Simulation summary

tetragonal Ni6SiTe2 [I4mm, #107]
functional: r²SCAN
ΔH_f: -0.25 eV/atom

NaLiCu2Te2 [P-4m2]
functional: HSE06
volume: 20.6 Å³/atom

orthorhombic CsBr2Cl (cesium dibromochloride) [Pmn21, #31]
functional: r2SCAN+rVV10
pressure dependence of the mean index of refraction d⟨n⟩/dP: 63.22 10⁻³ per GPa
maximum acousto-optic figure of merit M_2 for longitudinal waves: 189.6 10⁻¹⁵ s³/kg
largest Brillouin scattering figure of merit n⁷p²/ρv: 1908.9 10⁻⁹ m² s/kg

KZn(CO3)F [P-6]
functional: r²SCAN
static dielectric constant κ: 6.5

monoclinic BaPd2S4 [P21/m, #11]
functional: HSE06
calculated direct band gap: 1.95 eV

cubic TaV2Os [F-43m, #216]
functional: linear response in PBEsol
electron-phonon coupling strength: 0.20

monoclinic Bi2CdO4 [C2/m, #12]
functional: r2SCAN+D4
lowest optical phonon frequency at Γ: 60 cm^-1
max. Gamma-point phonon frequency (incl. LO/TO splitting): 563 cm^-1

tetragonal CsBH4 (cesium borohydride) [P42/nmc, #137]
functional: r2SCAN+rVV10
calculated density: 2.58 g cm⁻³
energy above the lowest-energy combination of other phases: -126 meV atom⁻¹
cohesive energy per atom: 3.21 eV/atom
observed: CsBH4 (fcc, Fm-3m): density = 2.404 g/cm³ (298 K)

B2 TiOs
functional: GGA-PBEsol
intrinsic (phonon-limited) resistivity along the easy transport direction at 300 K: 3.88 μΩ·cm
ratio of the resistivity along the least conductive direction to that along the most conductive: 1.00
Ziman resistivity ρ_e-ph at T = 77 K: 0.38 μΩ·cm
temperature coefficient of the phonon-limited resistivity at 300 K: 0.40 % per K
Drude transport lifetime τ_tr at T = 300 K: 58.3 fs
DFT-PBEsol intraband plasma frequency: 4.65 eV

rhombohedral Bi2Po2Se [R-3m, #166]
functional: r2SCAN+D4
volume: 34.5 Å³/atom

orthorhombic HfNiAs [Pnma, #62]
functional: GGA-PBE
smallest principal value of the plasma frequency tensor: 2.26 eV
max. eigenvalue of the ω_p tensor: 3.17 eV
root mean square Fermi velocity: 2.95 10⁵ m/s
ρ_0λ: 21.2 10⁻¹⁶ Ω m²
resistivity–mean free path product along the most favorable axis: 15.0 10⁻¹⁶ Ω m²
ρλ along the worst axis: 29.0 10⁻¹⁶ Ω m²

RuRhAs2 [P21/m]
functional: anisotropic Eliashberg theory in r2SCAN
anisotropic Migdal–Eliashberg critical temperature T_c calculated with r²SCAN: 1.3 K

monoclinic Tl2I3Br [C2/m, #12]
functional: a fit to the RPA's screening (on r2SCAN's bands)
screening parameter μ: 1.13 Å⁻¹

hexagonal NaSnP [P63mc, #186]
functional: r²SCAN
calculated density: 3.74 g cm⁻³
energy above the lowest-energy combination of other phases: -45 meV atom⁻¹
cohesive energy per atom: 2.97 eV/atom

tetragonal HgZnCl4 [P-42c, #112]
functional: HSE06+D3
calculated VBM–CBM gap: 3.86 eV

triclinic BaHgGe2Se6 [P1, #1]
functional: r²SCAN
volume: 28.7 Å³/atom

TiFe3 [Pm-3m]
functional: r²SCAN
maximum local magnetic moment: 2.49 μ_B
magnetic polarization J: 1.35 T
absolute spin polarisation at the Fermi level: 93 %

tetragonal KAu2Sn2 [P4/nmm, #129]
functional: r²SCAN
calculated density: 8.58 g cm⁻³
energy above the lowest-energy combination of other phases: 11 meV atom⁻¹
cohesive energy per atom: 3.15 eV/atom
DOS at E_F: 0.43 per eV per atom

tetragonal Zn2GeO4 (zinc germanate) [I-42d, #122]
functional: r2SCAN, averaged at 300 K
direction-averaged hole mass: 5.45 m0

cubic CaPt [Pm-3m, #221]
functional: r²SCAN
ΔH_f: -0.92 eV/atom

monoclinic Lu2Te4O11 [C2/c, #15]
functional: G0W0@r2SCAN (with r2SCAN's spin-orbit coupling added)
calculated spin-orbit-corrected G0W0 minimum direct gap: 5.15 eV
calculated G0W0+SOC direct–fundamental gap difference: 0.00 eV

hexagonal NbSi2P4H [P63/mmc, #194]
functional: HSE06
calculated direct band gap: 2.07 eV

tetragonal AlAsO4 (aluminum arsenate) [I41md, #109]
functional: HSE06
calculated VBM–CBM gap: 3.04 eV

orthorhombic VCoB [Pnma, #62]
functional: r2SCAN, for the best-conducting or the mean polarisation
lowest plasmon excitation energy (polarization-averaged or polarized along the best-conducting direction): 23.74 eV

ZrW3Tc4 [Im-3m]
functional: PBEsol with the coupling to phonons
Sommerfeld constant γ: 22.12 mJ/(mol K²)

NaAgIn4Pb [P4/mmm]
functional: r2SCAN+rVV10
ΔH_f: -0.06 eV/atom

Li2PdSiO4 [P4/nmm]
functional: r²SCAN
magnetization M: 0.00 μ_B/atom

hexagonal Li7MgB7 [P-6m2, #187]
functional: phonons alone in r2SCAN, at 300 K
r2SCAN electron mean free path at 300 K: 17.8 nm

monoclinic KCu2TaS4 [P2, #3]
functional: r2SCAN+rVV10
remark: without LO-TO splitting
highest phonon wavenumber at q = 0 (without LO–TO splitting): 432 cm^-1

tetragonal PrPd2Si2 [I4/mmm, #139]
functional: r²SCAN
volume: 17.9 Å³/atom

tetragonal LuSF [P4/nmm, #129]
functional: r²SCAN
G-modulus: 65 GPa
elastic modulus (E): 165 GPa

ReSeS [P-1]
functional: HSE06
calculated direct band gap: 1.64 eV
observed: ReSeS (alloy, P-1): optical gap = 1.39 eV (exciton peak in optical absorption)